DFT results

Formula, Space group, Theory, Result, lab value
beta-SrCN2, R-3m, revTPSS, length of lattice vector a 3.998 Å; cell parameter along the c axis 15.095 Å, "a = 3.973, c = 15.028 Å (293 K, diffraction)"
PrPt, Pnma, vdW-DF3-opt2, length of lattice vector a 7.343 Å; unit cell dimension b 4.606 Å; cell parameter along the c axis 5.726 Å, -